DFT results

PBEsol run on SnAt2, indium replacing tin in a sheet, site fraction 1/12 finished: net spin moment of the cell = 1 μB, largest spin moment on one atom = 0.295 μB
HSE06 run on V4NiGa (space group Cmmm), (100) surface, 5.9 Å film finished: work function = 4.41 eV
GAM run on Zr4Rh4Sb3As (space group No. 215) finished: formation energy = -0.59 eV/atom
PBEsol run on K2BaBiH (space group No. 10), cesium replacing barium, site fraction 1/6 (remark: doubtful) finished: substitution energy = 1.01 eV
r2SCAN+rVV10 run on ordered Sb2Se0.5Te2.5 (space group No. 44) (remark: doubtful: it includes the strain energy of another functional's geometry) finished: formation energy = 0.02 eV/atom
r2SCAN run on Pd2B (space group Pnnm), Au substituting for Pd, 1 in 16 finished: substitution energy = 1.03 eV
vdW-DF-cx run on Ni5GaSe8 (space group I-4m2), neutral Se vacancy (next to 4 Ni), 28-atom cell finished: density of states within about 0.4 eV of the Fermi level = 0.656 states/eV per atom
PBEsol run on AlB2-type MgB2 (space group P6/mmm), P substituting for B, 1 in 48 finished: density of states within about 0.4 eV of the Fermi level = 0.217 states/eV per atom
LDA run on Ta2NiAl3 (space group P63/mmc) finished: density of states within about 0.4 eV of the Fermi level = 0.460 states/eV per atom
PBEsol run on Hf4CuSi (space group No. 124), zirconium replacing hafnium, site fraction 1/16 finished: density of states within about 0.4 eV of the Fermi level = 0.946 states/eV per atom
HSE06 run on ordered Sn0.5Ge0.5Te (space group No. 8), neutral tellurium vacancy (site 6 of 8), 48-atom supercell finished: calculated widest gap near the Fermi level = 0.241 eV, calculated gap between filled and empty levels = 0.241 eV
r2SCAN run on Ir2SbAsS2 (space group P21) finished: formation energy = -0.62 eV/atom
DSH run on Hf4Ni4Al2SbAs (space group No. 82) finished: calculated band gap = 0.31 eV
r2SCAN run on LiAgPbMnCl6 (space group No. 146) finished: longitudinal speed of sound in a polycrystal = 3.313 km/s, transverse speed of sound in a polycrystal = 1.641 km/s, elastic Debye temperature = 187.4 K
LDA run on Ga2Te5 (space group I4/m), Ir substituting for Ga, 1 in 8 finished: calculated widest gap near the Fermi level = 0.578 eV, calculated gap between filled and empty levels = 0.578 eV; vs observed: Ga2Te5 (I4/m): smallest direct gap = 1.36 eV (film, optical absorption corrected for scattering)
r2SCAN run on Co3Ag2Cu3 (space group No. 8), neutral copper on the cobalt site (next to 2 Ag, 4 Co and 6 Cu), 24-atom supercell, elemental reference states finished: formation energy = -0.39 eV
HSE06 run on Pt2Cu (space group P3m1), neutral Pt vacancy (site 1 of 4), 36-atom cell finished: density of states within about 0.4 eV of the Fermi level = 0.521 states/eV per atom
PBEsol+DMFT run on NbWO4 (space group No. 109) finished: largest lasting moment of a d shell in the paramagnet = 0.100 μB, largest instantaneous moment of a d shell = 1.432 μB, mass enhancement of the quasiparticles = 1.044
r2SCAN run on ordered Ga0.5Al0.5P (space group No. 166), indium replacing gallium, site fraction 1/8 finished: lattice constant a = 3.872 Å, lattice constant c = 39.01 Å, mean distance from the doped site to its 4 nearest neighbours = 2.525 Å, change in volume per atom = 1.597 %
SG4 run on TaNiGe(010) slab (space group No. 62), film thickness 3.7 Å finished: density of states within about 0.2 eV of the Fermi level = 0.973 states/eV per atom
HISS run on FePdSb4 (space group P21/c), (010) surface, 12.7 Å film (remark: doubtful: the cells may differ in a second way, such as a distortion that only some of them made, so their differences needn't come from the stated change) finished: work function = 4.42 eV
PBEsol run on NiWO4 (space group P21/c), (010) surface, 9.3 Å film finished: net magnetic moment = 0.33 μB/atom
PBEsol+D3(BJ) run on In2Ga3BAs6 (space group No. 6) (remark: doubtful: it includes the strain energy of another functional's geometry) finished: energy of mixing from In5BAs6 and Ga5BAs6 in the Pm structure = 17.25 meV/atom
HSE06 run on Mg3HfMn2N6 (space group No. 12) (remark: not the ground state) finished: net magnetic moment = 0.50 μB/atom